DFT results

formula & symmetry & case & functional & remark & result & lab value \\
\hline
VMo$_4$Si$_3$ & I4/mcm, tetragonal & - & DFT (r2SCAN) & - & V/N 13.9 Å3/atom & - \\
YAuCuSi$_2$ & I-4m2, tetragonal & - & PET-OMAD-S (machine-learned potential) & - & min. optical phonon freq. at Γ (imag. as negative) 87.81 1/cm & - \\
Au$_8$Sb & - & (110) film, approx. thickness 13 Å, Cu instead of the outermost Au & EV93 & - & DOS within ~0.2 eV of E$_F$ 0.361 states/eV per atom & - \\
Nb$_4$W$_2$Mo$_3$ & P-3m1, trigonal & Sc dopant on a Nb site (14-fold site), 1 of 16 replaced & PET-OMat-S (machine-learned potential) & - & substitution energy E$_{sub}$ 0.95 eV & - \\
SnBr$_2$ & P-3m1, trigonal & sheet, layer count 2 & rev-vdW-DF2 & - & EA 4.52 eV & - \\
MnCo2Al & - & (110) film, about 10 Å thick, with Si for the outermost Al & DFT (PBEsol) & - & DOS within ~0.2 eV of E$_F$ 0.686 states/eV per atom; spin polarization near E$_F$ 26.30 %; maximum site-projected spin moment 3.320 Bohr magnetons & - \\
Sc$_2$Fe$_4$SiGeC$_2$ & Amm2, orthorhombic & - & DFT (PBEsol) & - & bulk modulus K 196 GPa & - \\
ZnSe & R3m, rhombohedral & (11-20) slab, film thickness 8.0 Å & rMS-RPBEl & doubtful: it includes the strain energy of another functional's geometry & E$_{surf}$ 0.20 J m-2 & ZnSe (F-43m): surface energy 0.6 J/m² ((110) face, fracture energy, fracture experiments) \\
MgRuRhSi & F-43m, cubic & (110) slab, film thickness 12.6 Å & r2SCAN+SOC & doubtful & DOS within ~0.2 eV of E$_F$ 0.479 states/eV per atom & - \\
YTaN$_2$O & Pmc2$_1$, orthorhombic & Zr dopant on an Y site (next to 6 N and 2 O), 1 of 8 replaced & vdW-DF2 & - & computed largest energy gap near the Fermi level 1.555 eV; computed highest occupied to lowest unoccupied eigenvalue gap 0.000 eV & undoped YTaN2O (alloy, Pnma): band gap 2.1 eV (diffuse reflectance) \\
LaYMo$_2$O$_8$ & I-4m2, tetragonal & - & MACE-MPA-0 (machine-learned potential) & - & θ$_D$^el 306.8 K & - \\
RbTiSe$_2$ & C2/c, monoclinic & - & DFT (PBEsol) & - & Hill-averaged shear modulus G$_H$ 7.77 GPa; VRH Young's modulus 20.04 GPa; maximum site-projected spin moment 0.792 Bohr magnetons; Poisson's ratio from the Hill-averaged bulk and shear moduli 0.290; longitudinal sound speed in the polycrystalline material 2.611 km s⁻¹; polycrystalline transverse sound velocity 1.421 km s⁻¹ & - \\
Au$_3$Ag$_7$Zn & P3, trigonal & - & DFT (PBEsol) & doubtful & DOS within ~0.4 eV of E$_F$ 0.246 states/eV per atom & - \\
FeNi$_4$Al$_3$ & Cmmm, orthorhombic & - & DFT (PBEsol) & not the ground state & V/N 11.5 Å3/atom & - \\
W$_2$S$_3$Te & Cm, monoclinic & sheet, 1 layer thick & HISS & - & computed bandgap energy 2.16 eV & - \\
Fr2AgAuCl6 & I4/mmm & neutral Cl vacancy (next to 1 Ag), 30-atom cell, from the pure elements & DFT (PBEsol) & - & formation energy 1.66 eV & - \\
Na$_2$LiBiO$_4$ & Fmmm, orthorhombic & - & HLE16 & - & strong optical absorption onset E$_{onset}$ at 10 μm⁻¹ 2.141 eV; reflectivity R(λ = 589 nm) 17.09 %; index of refraction at 589 nm 2.308; optical extinction coefficient at a wavelength of 589 nm 0.438; index of refraction at 193 nm 1.226; optical extinction coefficient at a wavelength of 193 nm 0.478 & - \\
V$_5$CrPd$_2$ & P-4m2, tetragonal & - & DFT (r2SCAN) & doubtful & magnetic moment 0.01 μ_B/atom & - \\
In$_3$GaPSb$_3$ & R3m, rhombohedral & Se dopant on a P site, 1 of 4 replaced & DFT (PBEsol) & - & DOS within ~0.4 eV of E$_F$ 0.129 states/eV per atom & - \\
CaMgW$_2$O$_8$ & I-4, tetragonal & - & DFT (PBEsol) & doubtful: the cell and its end members may not have kept one structure & enthalpy of mixing ΔH$_{mix}$ from the I41/a end members CaWO$_4$ and MgWO$_4$ 17.77 meV/atom & - \\
Be$_{17}$Zr$_2$ & R-3m, rhombohedral & neutral Be vacancy (12-fold site), 38-atom simulation cell & DFT (r2SCAN) & - & mean outward NN displacement Δr around the defect 0.004 Å; displacement d$_{max}$ of the most displaced host atom 0.069 Å & - \\
AuSb & Pnma, orthorhombic & (100) slab, film thickness 12.3 Å & SevenNet-l3i5 (machine-learned potential) & - & E$_{surf}$ 0.37 J m-2 & - \\
In$_2$GaAsSb$_2$ & I-4m2, tetragonal & (100) slab, film thickness 6.6 Å & hybrid DFT (HSE06) & - & computed bandgap energy 0.61 eV & - \\
Ti3Ta2NbRu6 & P4mm & Mo substituting for Ta (site 2 of 2), 1 in 4 & TM & doubtful: it includes the strain energy of another functional's geometry & substitution energy E$_{sub}$ 1.25 eV & - \\
Pb2SeTe & Pmmn & (100) surface, 8.8 Å film & DFT (PBEsol) & - & computed bandgap energy 0.73 eV & bulk PbSe0.5Te0.5 (alloy, Fm-3m): band gap 0.3 eV (300 K, optical gap) \\
Hf$_4$Ti$_2$Al$_3$C$_3$ & C2/c, monoclinic & - & DFT (r2SCAN) & - & heat of formation -0.80 eV atom⁻¹ & - \\
PbPt$_{3}$SbZn & Amm2 & - & DFT (PBEsol) & - & V/N 19.4 Å3/atom & - \\
Mo2S3Te & P-3m1 & neutral Te vacancy, 36-atom cell & r2SCAN0 & - & computed largest energy gap near the Fermi level 1.108 eV; computed highest occupied to lowest unoccupied eigenvalue gap 1.108 eV & - \\
YWN$_3$ & C2/m, monoclinic & (010) slab, film thickness 3.6 Å & HSE12s & - & computed lowest direct band-gap energy E$_{dir}$ 2.006 eV & - \\
GeSi7C7Sn & P3m1 & In substituting for Si (site 4 of 7), 1 in 21 & hybrid DFT (HSE06) & - & DOS within ~0.4 eV of E$_F$ 0.051 states/eV per atom & - \\
Mg$_2$Zn$_3$S$_4$Se & I-4m2, tetragonal & (100) slab, film thickness 5.8 Å & DFT (PBEsol) & - & EA 3.55 eV & - \\
BaSr$_5$O$_6$ & C2/m, monoclinic & (010) slab, film thickness 5.5 Å & SG4 & - & ionisation energy 2.61 eV & - \\